Simulation summary

L21 Co2VAl | r²SCAN | bulk modulus: 206 GPa
tetragonal CuGaGeTe4 [I-4, no. 82] | r2SCAN+rVV10 | bulk modulus: 40 GPa
orthorhombic SrPd [Cmcm, no. 63] | r²SCAN | bulk modulus: 43 GPa
tetragonal ordered InSb0.75P0.25 [I-42m, no. 121] | r2SCAN+rVV10 | bulk modulus: 51 GPa
triclinic (H3O)4RhHfF12 [P-1, no. 2] | r2SCAN+rVV10 | bulk modulus: 15 GPa
CuHg2InSe4 [I-42m] | r²SCAN | bulk modulus: 55 GPa
tetragonal YCu6Si2 [I4/mmm, no. 139] | r²SCAN | bulk modulus: 136 GPa
TaNb2Si2 [P4/mbm] | r²SCAN | bulk modulus: 211 GPa
orthorhombic Ag2(NO3)I [P2_12_12_1, no. 19] | r²SCAN | bulk modulus: 35 GPa
monoclinic Co3Pb5Si [C2/m, no. 12] | r²SCAN | bulk modulus: 76 GPa
rhombohedral Sc3TiN4 [R-3m, no. 166] | r²SCAN | bulk modulus: 233 GPa
Rh3Cd2Sn [Cmmm] | r²SCAN | bulk modulus: 161 GPa
triclinic Hf7SnO16 [P1, no. 1] | r²SCAN | bulk modulus: 201 GPa
hexagonal CoAl6Sn2 [P-62m, no. 189] | r²SCAN | bulk modulus: 77 GPa
orthorhombic Na2Y(CO3)F3 [Pbca, no. 61] | r2SCAN+rVV10 | bulk modulus: 68 GPa
tetragonal FeCo2Ga3 [P4/mmm, no. 123] | r²SCAN | bulk modulus: 155 GPa
wolframite-type FeWO4 | r²SCAN | bulk modulus: 162 GPa; vs lab value: bulk modulus 136 GPa (powder, high-pressure XRD to 20 GPa)
CdMn2O4 [I41/amd] | r²SCAN | bulk modulus: 130 GPa
rock-salt ScSe [Fm-3m] | r²SCAN | bulk modulus: 89 GPa
ZrNiGa [P-62m] | r²SCAN | bulk modulus: 154 GPa
cubic Zr4Sb3 [I-43d, no. 220] | r2SCAN+rVV10 | bulk modulus: 115 GPa
rhombohedral Er2RuZn3 [R-3m, no. 166] | r²SCAN | bulk modulus: 107 GPa
tetragonal CuZn2InSe4 [I-4, no. 82] | r2SCAN+rVV10 | bulk modulus: 66 GPa
Sc11Ga20NbO48 [F222] | r²SCAN | bulk modulus: 183 GPa